Simulation summary

crystal  space group  case  method  remark  result  experiment
wurtzite MgSe  -  -  GW (G0W0@PBEsol)  -  calculated band gap 4.07 eV  MgSe (zincblende, F-43m): band gap 4.0 eV
MgZnSi2O6  R3  -  GGA-PBEsol  -  shear modulus (Hill average) 102.3 GPa; Young's modulus (Hill average) 262.6 GPa; elastic constant C11 434.6 GPa; elastic constant C12 153.7 GPa; elastic constant C13 86.50 GPa  -
Mo2STe3  Imm2  +1% biaxial strain in the (010) plane  rev-vdW-DF2  -  volume 24.1 Å³ per atom  -
InBP2  P-4m2  -  WC  -  calculated band gap 0.00 eV  -
W2HfSnTe8  C2/m  -  DFT-LDA  -  density of states within about 0.4 eV of the Fermi level 0.511 states/eV per atom  -
Cr1 F6 Li1 Mn1  P4_2nm, tetragonal  -  PBE+U  -  largest spin moment on one atom 4.680 μB  -
O3 Sr1 Ti1  Amm2, orthorhombic  +3% uniaxial strain along [001], other dimensions held  revPBE  -  calculated band gap 2.26 eV  O3 Sr1 Ti1 (perovskite): band gap 3.2 eV (n-type anode, band-gap light photon energy)
O6 Sb2 Sn1  R3, rhombohedral  -  PBE+D3(BJ)  -  calculated smallest direct gap 1.995 eV  -
Bi1 Li2 O6 Sb1  P4/m, tetragonal  at 3 GPa  PET-MAD-S 1.6 (machine-learned potential)  -  volume 11.7 Å³ per atom  -
Al1 In1 P2  P3m1, trigonal  -  GGA-PBE  -  calculated band gap 1.47 eV  Al0.5In0.5P (alloy, F-43m): smallest direct gap 2.61 eV (film, 6e+17 carriers per cm³, p-type cladding layer in laser structure, photoreflectance)
Al1 W1  Cmcm, orthorhombic  -  WC  -  density of states within about 0.2 eV of the Fermi level 0.620 states/eV per atom; mean Fermi velocity 3.935 10⁵ m/s  -
Cs1 Li1 O1  Cmcm, orthorhombic  -  PBE0@PBE  -  calculated band gap 3.75 eV  -
Al4 Ni1  C2/m, monoclinic  at 10 GPa  PET-OMat-S (machine-learned potential)  -  volume 13.5 Å³ per atom  -
CdO  Fm-3m  -  SevenNet-l3i5 (machine-learned potential)  -  volume 13.7 Å³ per atom  volume 12.95 Å³/atom (diffraction)
Se1 Te1 Zn2  -  two-dimensional structure, on the lattice of Sn2SeTe  GGA-PBEsol  doubtful: a control may not isolate what it is meant to, or may not be quite as described  electron affinity 4.11 eV  -
Fe3Ge  Pm-3m  on the lattice of Fe3Si  GGA-PBE  -  density of states within about 0.2 eV of the Fermi level 0.678 states/eV per atom; mean Fermi velocity 2.719 10⁵ m/s; spin polarisation near the Fermi level -55.57 %; largest spin moment on one atom 2.166 μB  unstrained Fe3Ge (Pm-3m): ordered moment 2.2 μB (for Fe, by magnetisation measurements)